DFT results

KBiF6 (P42/mcm), at 8 GPa by WC → volume 14.6 Å³/atom; vs expt.: KBiF6 (P-4c2) at ambient pressure: volume = 17.33 Å³/atom (diffraction)
Zn2NbZr (Amm2) by PET-OMat-S (machine-learned potential) → energy of formation -0.10 eV/atom
AlGa2P3 (P3m1), on the lattice of In2AlP3 by GGA-PBEsol → theoretical band gap 0.83 eV
Cd3SSe2 (I-4m2) by GGA-PBE → elastic constant C33 59.63 GPa, elastic constant C44 22.00 GPa, Poisson's ratio (Hill average) 0.354, longitudinal speed of sound in a polycrystal 3.663 km/s, transverse speed of sound in a polycrystal 1.743 km/s, elastic Debye temperature 191.1 K
SnCdGe2O7 (C2), -0.8% biaxial strain in the (001) plane by r2SCAN+rVV10 → hole mass (harmonic mean over directions) 2.281 m_e, energy relative to the unstrained cell 1.078 meV/atom, mean in-plane stress, positive in tension -1.400 GPa
Ti2BiKO6 (Pmm2), on the lattice of KBiHf2O6 by GGA-PBE → theoretical smallest direct gap 2.532 eV; vs expt.: unstrained K0.5Bi0.5TiO3 (alloy, P4mm): optical gap = 3.01 eV (ceramic, direct, (αhν)^2 plot, UV-visible Tauc plot)
titanium monoaluminide (P4/nmm), +3% uniaxial strain along [110], other dimensions held by r²SCAN (remark: doubtful) → energy relative to the unstrained cell 6.881 meV/atom
Sn2PbMgO6 (R3) by GGA-PBE → density 7.028 g/cm³, mean distance to the nearest neighbour 2.123 Å, lattice constant a 5.547 Å, lattice constant c 15.03 Å, mean distance from the Pb site to its 3 nearest neighbours 2.429 Å
TiMg4SiO8 (P3m1) by r²SCAN → volume 10.8 Å³/atom
Hf5Sr (P2/m), +2.25% uniaxial strain along [010], other dimensions held by GGA-PBEsol → density of states within about 0.2 eV of the Fermi level 1.233 states/eV per atom, energy relative to the unstrained cell 4.813 meV/atom, uniaxial stress, positive in tension 2.891 GPa
Nb3Hf2 (Fmmm), +1.5% biaxial strain in the (100) plane, other dimensions held by GGA-PBEsol → density of states within about 0.2 eV of the Fermi level 1.500 states/eV per atom, energy relative to the unstrained cell 7.431 meV/atom, mean in-plane stress, positive in tension 4.076 GPa
PbGe2SnTe5 (P3m1) by vdW-DF → volume 35.3 Å³/atom
Ge3Hf3N8 (Imm2) by PET-MAD-S 1.6 (machine-learned potential) → shear modulus (Hill average) 92.30 GPa, Young's modulus (Hill average) 236.9 GPa, Poisson's ratio (Hill average) 0.283, longitudinal speed of sound in a polycrystal 5.928 km/s, transverse speed of sound in a polycrystal 3.259 km/s, elastic Debye temperature 474.9 K
ordered Hf0.5Zr0.5S2 (C2/m), -0.5% biaxial strain in the (100) plane by PBE+D3(BJ) → lattice constant a 13.07 Å, lattice constant b 3.599 Å, lattice constant c 6.231 Å, density 5.128 g/cm³, mean distance to the nearest neighbour 2.535 Å, shortest distance from Hf to its first shell of neighbours 2.531 Å
ordered Mg0.5Zn0.5O (Pmc2_1), +3% uniaxial strain along [100], other dimensions held by r²SCAN → static permittivity 7.5
HfLi2TeO6 (R3) by GW (G₀W₀@PBE) → theoretical band gap 5.63 eV; vs expt.: band gap = 3.98 eV (powder)
MnNiGaO4 (Imma) by PBE+U → energy of formation -1.80 eV/atom
Sn2GeTe3 (P-3m1), +2% uniaxial strain along [0001] by GGA-PBEsol → uniaxial stress, positive in tension 1.061 GPa
VWMo2S8 (P3m1), on the lattice of NbWMo2S8 by PBE+D3(BJ) → density of states within about 0.4 eV of the Fermi level 0.151 states/eV per atom, spin polarisation near the Fermi level -25.48 %, largest spin moment on one atom 0.763 μB
Sr2KAsCl2 (P-6m2) by r²SCAN → theoretical smallest direct gap 0.878 eV
ScCu2GaO4 (C2/m) by GGA-PBEsol → energy of formation -1.89 eV/atom
WSO6 (P4/mmm) by MACE-MPA-0 (machine-learned potential) → elastic constant C44 79.89 GPa, Poisson's ratio (Hill average) 0.232, longitudinal speed of sound in a polycrystal 8.286 km/s, transverse speed of sound in a polycrystal 4.896 km/s, elastic Debye temperature 701.5 K
sodium tetrathioarsenate (P-42_1c), on the lattice of Na3AsSe4 by GGA-PBE → mean electron mass 0.76 m_e
ordered Sr0.5Ca0.5HfO3 (P4/mmm) by GGA-PBEsol → energy of formation -3.31 eV/atom